1. cubic mercury antimonide (Hg3Sb) [Fm-3m]: DFT (PBEsol) volume 24.1 A^3/atom
2. PtNi2 [I4/mmm]: DFT (PBE) volume 12.6 A^3/atom
3. monoclinic tungsten molybdenum nitride (W3Mo2N5) [Cm], +0.5% isotropic strain within the (100) plane: PET-OMat-S (machine-learned potential) volume 10.3 A^3/atom
4. tetragonal tin copper oxide (SnCuO2) [P4/nmm]: rev-vdW-DF2 volume 14.7 A^3/atom
5. WC-type molybdenum mononitride, +2.4% isotropic strain within the (0001) plane: DFT (PBEsol) volume 10.2 A^3/atom [observed: unstrained MoN (P63mc): volume 10.01 Å³/atom (diffraction)]
6. rhombohedral zirconium niobium nitride (Zr6NbN7) [R-3m]: MACE-MPA-0 (machine-learned potential) volume 12.1 A^3/atom
7. rock-salt cadmium telluride, -0.5% isotropic strain within the (001) plane: DFT (PBEsol) volume 26.6 A^3/atom [observed: unstrained CdTe (F-43m): volume 34.01 Å³/atom (diffraction)]
8. trigonal gallium aluminum phosphide (Ga2AlP3) [P3m1], -2% [0001] uniaxial strain: DFT (PBEsol) volume 20.0 A^3/atom
9. rhombohedral Rh4SiAs [R-3m]: PET-OMat-S (machine-learned potential) volume 15.2 A^3/atom
10. rhombohedral gallium aluminum phosphide (GaAlP2) [R3m], -2.25% isotropic strain within the (11-20) plane: PET-MAD-S 1.6 (machine-learned potential) volume 19.7 A^3/atom
11. hexagonal InGaO3: PW91 volume 12.2 A^3/atom [observed: volume 11.42 Å³/atom (diffraction)]
12. tetragonal aluminum tantalate (AlTaO4) [P-421m]: DFT (PBEsol) volume 10.6 A^3/atom [observed: AlTaO4 (C2/m): volume 11.73 Å³/atom (diffraction)]
13. calcite-type cadmium carbonate: DFT (PBEsol) volume 11.5 A^3/atom [observed: volume 11.39 Å³/atom (diffraction)]
14. trigonal Mo2Ru2CP3 [P3m1]: DFT (PBE) volume 13.3 A^3/atom
15. CsCl-type lithium auride: PET-OMAD-S (machine-learned potential) volume 14.3 A^3/atom
16. CdPbS2 [P4/mmm], at 4 GPa: PET-MAD-S 1.6 (machine-learned potential) volume 22.3 A^3/atom